First-principles data

With GGA-PBEsol, we obtain for MnTi₃ in Pm3̄m a volume of 15.2 Å³/atom.
Calculations on Ti2SiGe in C2/m (-2.4% biaxial strain in the (001) plane) with GGA-PBEsol yield a volume of 14.7 Å³/atom.
Calculations on CrPtO₂ in C2/m (uniaxially strained by -1.5% along [001]) with SevenNet-l3i5 (machine-learned potential) yield a volume of 11.7 Å³/atom.
With r²SCAN, we obtain for ZnSnMg₂O₄ in I4mm a volume of 11.6 Å³/atom.
With PET-OMAD-S+D3(BJ) (machine-learned potential), we obtain for rhombohedral perovskite AlBiO₃ (-0.75% biaxial strain parallel to (0001)) a volume of 10.6 Å³/atom.
With GGA-PBE, we obtain for CrNbSi in P6̄2m (uniaxially strained by +1.6% along [112̄0]) a volume of 14.2 Å³/atom.
With GGA-PBE, we obtain for ZrHfSr₂O₆ in P2₁/c (+2.4% biaxial strain parallel to (001)) a volume of 14.4 Å³/atom.
Calculations on Nb₂TaC₃ in Immm (-2% biaxial strain parallel to (001)) with DFT-LDA yield a volume of 10.5 Å³/atom.
Measurements on SiC (R3m) find a volume of 10.33 Å³/atom (diffraction). Calculations on SiC in P-6m2 with PBE+D3(BJ) yield a volume of 8.8 Å³/atom.
Calculations on AgAuO in F4̄3m with SevenNet-0 (machine-learned potential) yield a volume of 16.0 Å³/atom.
With r²SCAN, we obtain for InScZrC in P6̄m2 (-3% biaxial strain parallel to (101̄0)) a volume of 17.7 Å³/atom.
In experiments on unstrained ZrCl4 (P2/c), the volume is 27.82 Å³/atom (diffraction). With PET-MAD-S 1.6+D3(BJ) (machine-learned potential), we obtain for ZrCl₄ in P2/c (uniaxially strained by -2.4% along [100]) a volume of 27.2 Å³/atom.
In the lab, WY2O6 (P212121) shows a volume of 12.98 Å³/atom (diffraction). With GGA-PBEsol, we obtain for WY₂O₆ in Cmce a volume of 12.8 Å³/atom.
Calculations on Ru5Rh in C2/m (+1.6% biaxial strain in the (001) plane) with GGA-PBEsol yield a volume of 13.7 Å³/atom.
Calculations on VTaSe₅ in I4mm with PET-OMAD-S (machine-learned potential) yield a volume of 35.9 Å³/atom.
In experiments on Pt2Si (I4/mmm) at ambient pressure, the volume is 15.49 Å³/atom (diffraction). Calculations on Pt₂Si in P6₃/mmc (pressurized to 6 GPa) with GGA-PBEsol yield a volume of 14.2 Å³/atom.